Task: estimate the DFT (r2SCAN) result for the (10-10) surface plane of Ni₂Cu₃Al₃ intermetallic (P-62m, hexagonal) (16.8 Å thick layer).
Answer: γ_surf 2.0 J m⁻²

Task: estimate the r²SCAN+rVV10 result for the (001) surface of HfNi2Te3 (C2/m) (21.3 Å film).
Answer: workfunction 4.7 eV

Q: What does HISS give for the (010) surface plane of yttrium oxide YO₂ (C2/m, monoclinic) (7.4 Å thick layer)?
A: The ionization potential (IP) is 5.7 eV.

In experiments on CaGeO3 (P-1), the formation enthalpy is -1280 kJ/mol (298 K, thermochemical tables).
Q: What does MS0 give for CaGeO₃ (C2/c, monoclinic) (remark: doubtful: it includes the strain energy of another functional's geometry)?
A: The ΔEf is -2.5 eV/atom.